GGA-PBEsol run on tetragonal scheelite bismuth vanadate finished: V/N = 13 Å3/atom; vs expt.: BiVO4 (Pbcn): volume = 13.46 Å³/atom (diffraction)
GGA-PBE run on BaPbZr2O6 in Pmm2, no. 25 finished: V/N = 15 Å3/atom
PET-OMat-S (machine-learned potential) run on Ti3Ta3Al2C4 in P-3m1, no. 164 (remark: without LO-TO splitting) finished: highest optical phonon frequency at Γ = 644 cm^-1
SevenNet-l3i5+D3(BJ) (machine-learned potential) run on BaSr2P2O8 in R-3m, no. 166 finished: V/N = 13 Å3/atom
GGA-PBE run on Ca2WN2 in C2/m, no. 12, under biaxial strain of +3% in the (100) plane finished: cell parameter a = 11.07 Å, unit-cell edge length b = 5.323 Å, c-axis length = 6.809 Å, density ρ = 5.494 g/cc, ⟨dNN⟩ = 2.134 Å, minimum distance from Ca to its nearest neighbors = 2.410 Å
revTPSS run on WMoCuAl5 in P4/mmm, no. 123 finished: calculated E_gap = 0.0 eV
r2SCAN+D3(BJ) run on AuInNI in R3m, no. 160 finished: DOS near EF (about ±0.2 eV) = 0.242 states/eV per atom, avg. Fermi velocity vF = 2.578 10⁵ m/s
GGA-PBEsol run on Hf2VTiO8 in C222 finished: V/N = 12 Å3/atom
PBE+D3 run on SrPbAsBr in Pmm2, no. 25 (remark: doubtful: the gap is so narrow that the bands may be inverted) finished: conduction-band effective mass = 0.72 m_e
r²SCAN run on B2 ruthenium aluminide in Pm-3m, no. 221, lattice parameters set to RuGa values finished: DOS near EF (about ±0.2 eV) = 0.780 states/eV per atom, avg. Fermi velocity vF = 5.702 10⁵ m/s, G_Hill = 112.1 GPa, Young's modulus (Voigt–Reuss–Hill average) = 284.8 GPa, elastic tensor component C11 = 328.0 GPa, elastic tensor component C12 = 145.9 GPa; vs expt.: unstrained RuAl (Pm-3m): shear modulus = 106 GPa (polycrystal, experimental column of Table 8); unstrained RuAl (B2, Pm-3m): Young's modulus = 267 GPa
GGA-PBE run on Chevrel-phase Mo6InSe8, (0001) biaxial strain, ε∥ = +2%, ε⊥ = 0 finished: DOS near EF (about ±0.4 eV) = 0.554 states/eV per atom
rVV10 run on Ca3Ag3AsP2 in P-62c, no. 190 (remark: doubtful: it includes the strain energy of another functional's geometry) finished: total energy with respect to the P-62m configuration with 67% unlike-atom pairs = 7.642 meV/atom